DFT results

With r2SCAN+rVV10, we obtain for YBeNS (P63mc) a net spin moment of 0.00 μB per atom. Calculations on Al7CrO10(OH)4 (P21) with r2SCAN+U (remark: the magnetic order is undecided) yield a net spin moment of 0.12 μB per atom. Calculations on ZnZr₂N (P6₃/mmc) with r2SCAN+rVV10 yield a net spin moment of 0.00 μB per atom. With DFT (PBE), we obtain for tetragonal Mn2RhSn (I-4m2) a net spin moment of 0.18 μB per atom. Experimentally, Mn2RhSn (I-4m2) has a saturation moment per atom of 0.4925 μB (inverse tetragonal Heusler, 1.8 K, SQUID magnetometry). With DFT (r2SCAN), we obtain for PdCrP (Pnma) a net spin moment of 1.02 μB per atom. Calculations on BeMoO4 (I-4) with DFT (r2SCAN) yield a net spin moment of 0.00 μB per atom. With DFT (r2SCAN), we obtain for AlOsRuSc₆ (Immm) a net spin moment of 0.00 μB per atom. Calculations on BiPbMg₃Li (Pmm2) with DFT (r2SCAN) yield a net spin moment of 0.00 μB per atom. With DFT (r2SCAN), we obtain for AlBiO₄ (I4₁md) a net spin moment of 0.00 μB per atom. With r2SCAN+rVV10, we obtain for TcOCl₂ (Immm) a net spin moment of 0.00 μB per atom. With r2SCAN+D3, we obtain for orthorhombic Cu₂BaSe₂ a net spin moment of 0.00 μB per atom. Calculations on FeCoCsO₄ (C2) with r2SCAN+U yield a net spin moment of 0.00 μB per atom. Calculations on Li₇PH₄ (I4/mmm) with DFT (PBEsol) yield a net spin moment of 0.00 μB per atom. Calculations on CuBiSrS₃ (P4/nmm) with DFT (r2SCAN) yield a net spin moment of 0.00 μB per atom. With r2SCAN+rVV10, we obtain for BeLiN (P6̄m2) a net spin moment of 0.00 μB per atom. Calculations on Mn2SnS4 (Cmmm) with DFT (r2SCAN) yield a net spin moment of 0.00 μB per atom. With r2SCAN+U, we obtain for NiCs₃GeO₅ (P1̄) (remark: the magnetic order is undecided) a net spin moment of 0.10 μB per atom. With DFT (r2SCAN), we obtain for Ag₃NaO₄ (C2/m) a net spin moment of 0.00 μB per atom. Calculations on Te₂Se (P3m1) with r2SCAN+rVV10 yield a net spin moment of 0.00 μB per atom. With r2SCAN+rVV10, we obtain for BiMn (P4/nmm) a net spin moment of 2.00 μB per atom. Measurements on BiMn (NiAs type, low-temperature phase, P63/mmc) find a saturation moment per atom of 1.92 μB. With DFT (PBE), we obtain for Bi₂SrLi₄ (R3̄m) a net spin moment of 0.00 μB per atom. Calculations on MoV₂N₃ (P6₃/mmc) with DFT (PBE) yield a net spin moment of 0.00 μB per atom. Calculations on UScRa₂O₆ (Fm3̄m) with DFT (r2SCAN) yield a net spin moment of 0.00 μB per atom. With DFT (r2SCAN), we obtain for Cd₆Y₂O₉ (P3̄1m) a net spin moment of 0.00 μB per atom. With DFT (r2SCAN), we obtain for TaSi₂ (I4/mmm) a net spin moment of 0.00 μB per atom. Calculations on TiMnCl₄ (C2/c) with r2SCAN+U yield a net spin moment of 0.00 μB per atom. With DFT (r2SCAN), we obtain for NiPS (C2/c) a net spin moment of 0.00 μB per atom. Calculations on CuRuCe (P4/nmm) with DFT (r2SCAN) yield a net spin moment of 0.00 μB per atom. Calculations on MnPbAs (P4/nmm) with DFT (r2SCAN) yield a net spin moment of 0.00 μB per atom. Calculations on β-Li₃PS₄ with DFT (r2SCAN) yield a net spin moment of 0.00 μB per atom. With DFT (r2SCAN), we obtain for Al₂OsRu (Fm3̄m) a net spin moment of 0.00 μB per atom. Calculations on Ir₂LuSi₂ (P4/nmm) with DFT (r2SCAN) yield a net spin moment of 0.00 μB per atom.